Simulation summary

Zr2CuAl5 in No. 55 by DFT (r2SCAN) => ΔH_f -0.53 eV atom⁻¹
Co4Al5Si in No. 12 by DFT (r2SCAN) => ΔH_f -0.38 eV atom⁻¹
Zr4MoZn3 in No. 229 by DFT (r2SCAN) => ΔH_f -0.23 eV atom⁻¹
NaNb6Te8 in P-3 by DFT (r2SCAN) => ΔH_f -0.58 eV atom⁻¹
rhombohedral Sb2Se3 in R-3m by r2SCAN+rVV10 => ΔH_f -0.27 eV atom⁻¹ [experimental value: Sb2Se3 (orthorhombic, Pnma): formation enthalpy = -127.6 kJ/mol, or -0.2645 eV/atom (298 K)]
Ba3MgTaNbO9 in P3m1 by DFT (r2SCAN) => ΔH_f -3.26 eV atom⁻¹
sanmartinite (ZnWO4) by DFT (r2SCAN) => ΔH_f -2.14 eV atom⁻¹ [experimental value: formation enthalpy = -1231 kJ/mol (298 K, Kubaschewski's thermochemical tables)]
HfCuGe2 in No. 129 by DFT (r2SCAN) => ΔH_f -0.41 eV atom⁻¹
Heusler Fe2MnSi by DFT (r2SCAN) => ΔH_f -0.18 eV atom⁻¹
SrPt2Al2 in I4/mmm by DFT (r2SCAN) => ΔH_f -1.07 eV atom⁻¹
Hf2Si in No. 140 by DFT (r2SCAN) => ΔH_f -0.79 eV atom⁻¹ [experimental value: formation enthalpy = -188.3 kJ/mol]
Sc3FeC4 in No. 71 by DFT (r2SCAN) => ΔH_f -0.50 eV atom⁻¹